Within GGA-PBE, orthorhombic La₃W₂N₇ [Fmm2] is found to have a net spin moment of 0.0 μB per atom.
Experiment gives VP0.5O2.5 (alloy, C2/c) a saturation moment per atom of 0.0775 μB (2 K, magnetisation). triclinic V₂O(PO₄) [P1̄] was studied in r2SCAN meta-GGA, where its net spin moment equals 0.1 μB per atom.
Within GGA-PBE, löllingite-type RuAs₂ is found to have a net spin moment of 0.0 μB per atom.
Within r²SCAN+U, Ba3VO5 [P4/mmm] is found to have a net spin moment of 0.0 μB per atom.
Within r2SCAN meta-GGA, Li3Ni3MnO8 [C2/m] (remark: the magnetic order is undecided) is found to have a net spin moment of 0.1 μB per atom.
Within GGA-PBE, rhombohedral Mn₄Co₅Sn [R3̄m] is found to have a net spin moment of 1.7 μB per atom.
Within r2SCAN meta-GGA, Fe2RhP [I-4] is found to have a net spin moment of 1.3 μB per atom.
Within r2SCAN meta-GGA, monoclinic Y₂ScAlO₆ [P2₁/c] is found to have a net spin moment of 0.0 μB per atom.
trigonal NaEuMo₂O₈ [P3̄m1] was studied in r2SCAN meta-GGA (remark: the magnetic order is undecided), where its net spin moment equals 0.5 μB per atom.
Within r²SCAN+U, orthorhombic Sr₄FeO₅ [Immm] is found to have a net spin moment of 0.0 μB per atom.
Li3Rh3O8 [R-3m] was studied in r2SCAN meta-GGA (remark: the magnetic order is undecided), where its net spin moment equals 0.0 μB per atom.
Within r2SCAN meta-GGA, D03 Cu₃Sn is found to have a net spin moment of 0.0 μB per atom.